{"formula": "AuBa", "sg": "Pm-3m", "xc": "BEEF-vdW", "heat of formation [eV atom⁻¹]": -0.79}
{"formula": "scheelite LuNbO4", "sg": "I41/a", "case": "+2.4% biaxial strain in the (001) plane, other dimensions held", "xc": "PBEsol", "computed Eg [eV]": 3.71}
{"formula": "B6As5Sb", "sg": "Pm", "xc": "PET-OMat-S (machine-learned potential)", "Debye temperature ΘD from the average sound velocity [K]": 601.3}
{"formula": "Bi2GaSbTe6", "sg": "Pm", "case": "Pm order with 30% unlike pairs", "xc": "r2SCAN", "density of states N(E) averaged over approximately EF ± 0.4 eV [states/eV per atom]": 0.167}
{"formula": "Ru2DyBP", "sg": "Cmcm", "xc": "r2SCAN", "net magnetic moment μ [μB per atom]": 0.98}
{"formula": "BaGeAs2O8", "sg": "C2/m", "case": "-1.6% biaxial strain in the (001) plane", "xc": "r2SCAN", "computed minimum vertical band gap [eV]": 3.855}
{"formula": "Ga3AsTe3", "sg": "R3m", "xc": "MN15-L", "density of states N(E) averaged over approximately EF ± 0.2 eV [states/eV per atom]": 0.243}
{"formula": "NiPdSrSi5", "sg": "Imm2", "xc": "PET-OMat-S (machine-learned potential)", "mean atomic volume [Å³/atom]": 16.9}
{"formula": "ReCoGe", "sg": "P-62m", "xc": "LDA", "net magnetic moment μ [μB per atom]": 0.00}
{"formula": "C3H5N9", "sg": "P-1", "xc": "r²SCAN+D3(BJ)-ATM", "mean atomic volume [Å³/atom]": 9.7, "observed": "volume 9.92 Å³/atom (150 K, diffraction)"}
{"formula": "Fe4N3", "sg": "I4/mmm", "case": "ferromagnetic order", "xc": "HSE06", "computed Eg [eV]": 0.00}
{"formula": "LiNa2SbS4", "sg": "I-4", "case": "I-4-type order, 100% pairs of dissimilar atoms", "xc": "PBEsol", "unit-cell parameter a [Å]": 6.854, "lattice parameter c [Å]": 7.972, "ρ [g/cm³]": 2.686, "nearest-neighbor distance averaged over all atoms [Å]": 2.509}
{"formula": "C7H8N4S", "sg": "P21", "xc": "HSE06+D3", "computed minimum vertical band gap [eV]": 3.869, "hole eff. mass (directional harmonic avg.) [m₀]": 5.447}
{"formula": "molybdenum triselenide", "sg": "P6322", "xc": "PBEsol+DMFT", "remark": "doubtful: the cell's symmetry or starting geometry may have kept it from a lower structure", "quasiparticle mass renormalization": 1.075}
{"formula": "SOI2", "sg": "P21/c", "case": "1 GPa", "xc": "CAM-B3LYP", "computed Eg [eV]": 4.65}
{"formula": "Mo2Ti2CN", "sg": "Imm2", "case": "biaxial ε∥ = -3%, (100) plane", "xc": "SCAN", "computed Eg [eV]": 0.00}